Calculations on Sc4InC2S (P-6m2) with HSE06 hybrid DFT yield a computed Eg of 0.00 eV.
Experiment gives Mg0.5Zn0.5O (alloy, P63mc) a band gap of 4.5 eV (film). Calculations on ordered Mg0.5Zn0.5O (P-6m2) ((10-10)-plane biaxial strain: +3%) with LMBJ yield a computed Eg of 3.50 eV.
With HSE12, we obtain for Pt2Pd2Cd (Immm) a computed Eg of 0.00 eV.
Calculations on Na2MoBr6 (R-3) (uniaxial strain ε = -1.5% along [11-20]) with r²SCAN+rVV10 yield a computed Eg of 0.00 eV.